HSE06 run on rhombohedral AlB3As4 (space group No. 160) finished: computed lowest direct band-gap energy E_dir = 1.685 eV
PBEsol run on Si (space group P42/mnm) finished: computed lowest direct band-gap energy E_dir = 1.484 eV [experiment: Si (Fd-3m): smallest direct gap = 3.5 eV (single crystal, approximate)]
HSE06 run on monoclinic CsY5S8 (space group No. 12) finished: computed lowest direct band-gap energy E_dir = 3.280 eV
GW (G₀W₀@HSE06) run on orthorhombic Ca3SiO (space group No. 62), at 4.5 gigapascals finished: computed lowest direct band-gap energy E_dir = 0.790 eV [experiment: Ca3SiO (Pnma) at ambient pressure: band gap = 0.87 eV (powder, diffuse reflectance)]
HSE06 run on monoclinic Al7P6Sb (space group No. 8), +1.5% [010] uniaxial strain finished: computed lowest direct band-gap energy E_dir = 1.321 eV
CAM-B3LYP run on monoclinic Zn2HgSe2Te (space group No. 8) finished: computed lowest direct band-gap energy E_dir = 3.600 eV
vdW-DF2 run on monoclinic Bi2Se3 (space group No. 12), at 2 gigapascals finished: computed lowest direct band-gap energy E_dir = 0.255 eV [experiment: Bi2Se3 (R-3m) at ambient pressure: band gap = 0.29 eV]
PBEsol run on cubic LiTiRhGe (space group No. 216), in the LiHfRhGe lattice finished: computed lowest direct band-gap energy E_dir = 1.514 eV
LDA run on rhombohedral Ba2SnI6 (space group No. 166), in the Sr2SnI6 lattice finished: computed lowest direct band-gap energy E_dir = 1.990 eV
rVV10 run on triclinic C20H16Br2 (space group No. 2), at 1.5 gigapascals finished: computed lowest direct band-gap energy E_dir = 2.901 eV
HSE06 run on monoclinic K2AgAsSeS3 (space group No. 8) finished: computed lowest direct band-gap energy E_dir = 1.996 eV, optical transition energy (median) = 6.289 eV
HSE06+D3 run on monoclinic In2Ga2SSe3 (space group No. 6), biaxial ε∥ = -1.2%, (001) plane finished: computed lowest direct band-gap energy E_dir = 1.836 eV, harmonic average of the effective mass of holes over crystal directions = 0.390 m0
HSE06 run on orthorhombic Hg6ZnCd5Se4Te8 (space group No. 42), +2.4% [100]/[010] shear strain finished: computed lowest direct band-gap energy E_dir = 0.484 eV
HSEsol run on Hg2SO4 (space group P2/c) finished: computed lowest direct band-gap energy E_dir = 3.929 eV
HSE06 run on tetragonal Ca2ScSbO6 (space group No. 123) finished: computed lowest direct band-gap energy E_dir = 3.254 eV
HSE06 run on trigonal Mg2BeCd3Te6 (space group No. 156), biaxial ε∥ = -0.5%, (0001) plane finished: computed lowest direct band-gap energy E_dir = 1.966 eV, harmonic average of the effective mass of holes over crystal directions = 0.348 m0, E_strained − E_unstrained = 0.438 meV per atom, mean in-plane stress σ∥ (positive = tensile) = -0.359 GPa
DD-r²SCANH run on monoclinic In2F3 (space group No. 12), biaxial ε∥ = +1.5%, (001) plane finished: computed lowest direct band-gap energy E_dir = 3.719 eV
SCAN0 run on tetragonal Hg5S2Te3 (space group No. 119) finished: computed lowest direct band-gap energy E_dir = 0.302 eV
M11 run on PbHfSiO5 (space group C2/c) finished: computed lowest direct band-gap energy E_dir = 10.20 eV
HSE06@PBE run on orthorhombic RbTaF6 (space group No. 67), at 2.5 gigapascals finished: computed lowest direct band-gap energy E_dir = 6.927 eV
HSE06 run on monoclinic Te2SeSO8 (space group No. 8), -0.8% [100] uniaxial strain finished: computed lowest direct band-gap energy E_dir = 4.447 eV, E_strained − E_unstrained = 0.398 meV per atom, σ_uniaxial (tensile > 0) = -0.617 GPa
HSE06 run on rock-salt TlCl (space group No. 225), biaxial ε∥ = -2%, (110) plane finished: computed lowest direct band-gap energy E_dir = 3.219 eV, E_strained − E_unstrained = 2.631 meV per atom, mean in-plane stress σ∥ (positive = tensile) = -0.572 GPa [experiment: unstrained TlCl (Pm-3m): smallest direct gap = 3.42 eV]
MN15-L run on FrNa2LiCu2P2 (space group C2/m), at 3 GPa finished: computed lowest direct band-gap energy E_dir = 0.495 eV
HSE06 run on trigonal CsGeO6I (space group No. 149) finished: computed lowest direct band-gap energy E_dir = 4.850 eV, harmonic average of the effective mass of holes over crystal directions = 2.297 m0
HSE03 run on C14H14N4O6 (space group P-1) finished: computed lowest direct band-gap energy E_dir = 3.250 eV
HSE06 run on Cu4CdHgCl8 (space group Amm2) finished: computed lowest direct band-gap energy E_dir = 1.959 eV
PBE0@PBE run on trigonal Ge2Bi2Te5, biaxial ε∥ = -1.6%, (0001) plane finished: computed lowest direct band-gap energy E_dir = 1.609 eV
HSE06+D3(BJ) run on C26H16O2 (space group P21/c), +3% biaxial strain in the (010) plane finished: computed lowest direct band-gap energy E_dir = 2.640 eV, harmonic average of the effective mass of holes over crystal directions = 2.221 m0, E_strained − E_unstrained = 0.784 meV per atom, mean in-plane stress σ∥ (positive = tensile) = 0.381 GPa
GW (G₀W₀@HSE06) run on monoclinic Mg2PbZnTe4 (space group No. 8) finished: computed lowest direct band-gap energy E_dir = 2.403 eV
GW (G₀W₀@HSE06) run on PbFCl-type LaSF finished: computed lowest direct band-gap energy E_dir = 3.025 eV, optical transition energy (median) = 8.215 eV [experiment: band gap = 2.8 eV (optical absorption edge)]
r²SCAN50+SOC run on monoclinic CuAgSbO3 (space group No. 7), at 10 gigapascals finished: computed lowest direct band-gap energy E_dir = 5.635 eV
HSE06 run on orthorhombic GaAl2N3 (space group No. 38) finished: computed lowest direct band-gap energy E_dir = 3.709 eV, harmonic average of the effective mass of holes over crystal directions = 0.513 m0 [experiment: GaAl2N3 (alloy, P63mc): band gap = 4.87 eV (film, optical transmittance and reflectance)]